Computed values

[r²SCAN] EuCoGe3 in #107: log moment slope with log volume = 0.06, hydrostatic bulk modulus = 94.9 GPa; vs observed: bulk modulus 75.6 GPa (BaNiSn3-type tetragonal, 300 K, synchrotron powder XRD)
[r²SCAN+rVV10] NaEu2Te3 in #15: magnetic moment = 2.17 μB per atom
[r²SCAN] Sc4Ir2Cu in #166 (remark: metallic, and in good metals electrons carry most of the heat): electronic thermal conductivity by Wiedemann Franz at 300 K = 33 W/(m K), bulk over shear modulus = 2.82, longitudinal sound speed = 4.73 km/s, transverse sound speed = 2.32 km/s, mean sound speed = 2.60 km/s, Debye temperature = 292 K, minimum lattice thermal conductivity = 0.74 W/(m K)
[r²SCAN] CoV3S8 in #186: mean Bader charge (Co) = 0.79 e, mean Bader charge (V) = 1.59 e, mean Bader charge (S) = -0.70 e
[r²SCAN] Ni6AlGe in P4/mmm: permittivity at 633 nm (ε1) = -13, permittivity at 633 nm (ε2) = 27
[r²SCAN+SOC] Cs3GaAs2 in P21/c: valence spin splitting = 0.00 meV, valence spin splitting coefficient α = 0.00 eV Å, conduction spin splitting = 0.00 meV, conduction spin splitting coefficient α = 0.00 eV Å
[r²SCAN] Mg4Ag2In3 in #2: mean Bader basin volume (Mg) = 7.5 Å³, mean Bader basin volume (Ag) = 29.8 Å³, mean Bader basin volume (In) = 32.7 Å³
[r²SCAN] MgNi7P2 in #139: volume = 11.7 Å³ per atom
[r²SCAN] W7Co6 in #166: formation energy = 0.09 eV per atom
[r²SCAN] CePt2 in Fd-3m: field gradient Vzz (Ce) = 0.00 ×10²¹ V/m²
[r²SCAN+U] AgCuPO4 in #61: largest spin moment within a sphere = 0.73 μB, best other order less best altermagnet = -1.7 meV per magnetic atom
[r²SCAN] La2GeSi in #36: volume = 26.4 Å³ per atom
[r²SCAN] Y5Ru4Ag in #123: formation energy = -0.34 eV per atom
[r²SCAN+rVV10] Ce2H2IBr3 in #156: nearest neighbours (Ce–H) = 2.35 Å, nearest neighbours (Ce–Br) = 3.03 Å, nearest neighbours (H–I) = 3.20 Å
[r²SCAN+rVV10] RbGeBr2Cl in #123: field gradient Vzz (Cl) = 13.6 ×10²¹ V/m², field gradient's asymmetry (Cl) = 0.00, quadrupole coupling size (Cl) = 26.8 MHz, highest NQR line (Cl) = 13.4 MHz
[r²SCAN+rVV10] LaYAs in #139: states at the Fermi level per eV per atom of its element (La 5d) = 0.84, states at the Fermi level per eV per atom of its element (La 4f) = 0.14, states at the Fermi level per eV per atom of its element (Y 4d) = 0.86, states at the Fermi level per eV per atom of its element (As 4s) = 0.004, states at the Fermi level per eV per atom of its element (As 4p) = 0.047